Calculated properties

1. wolframite-type MnMoO<sub>4</sub>: r²SCANh (remark: in its own antiferromagnetic order) magnetic moment per atom 0.00 μB/atom
2. B2 CoAl: r²SCAN+rVV10 (remark: in its own antiferromagnetic order) magnetic moment per atom 0.00 μB/atom
3. zircon-type ErVO<sub>4</sub>: B3LYP (remark: 4f levels left out) calculated direct band gap 4.77 eV
4. α-NbO2 in I41/a: revPBE+D3 cell volume per atom 11.7 Å^3/atom; vs experiment: volume = 11.71 Å³/atom (diffraction)
5. beta-GaS in P63/mmc, on the r2SCAN+rVV10 structure: HISS calculated band gap E<sub>g</sub> 2.64 eV; vs experiment: band gap = 2.55 eV (derivative of transmittance and reflectance spectra)
6. monoclinic Mo<sub>2</sub>S<sub>3</sub> in P2<sub>1</sub>/m, monoclinic: SCAN unit-cell parameter a 6.120 Å, length of lattice vector b 3.201 Å, c 8.690 Å, lattice parameter β 102.64 deg
7. hexagonal Ti<sub>5</sub>Ge<sub>3</sub> in P6<sub>3</sub>/mcm, hexagonal: r²SCAN+D4 cell volume per atom 15.9 Å^3/atom; vs experiment: volume = 16.06 Å³/atom (diffraction)
8. orthorhombic LaRh in Cmcm, orthorhombic: MS2 unit-cell parameter a 3.945 Å, length of lattice vector b 11.225 Å, c 4.146 Å